First-principles data

* MnP-type PtGe in Pnma: PBE volume 17 Å³/atom; vs expt.: volume = 16.14 Å³/atom (diffraction)
* In2Ga3YN6 in #156, +1.5% biaxial strain in the (0001) plane: revTPSS calculated band gap 0.5 eV
* wurtzite aluminum nitride in #186, +3.6% biaxial strain in the (0001) plane: r2SCAN energy relative to the unstrained cell 37.55 meV/atom, mean in-plane stress, positive in tension 15.08 GPa
* Cu2Sb-type MnAlGe in P4/nmm: PBE formation energy -0.2 eV/atom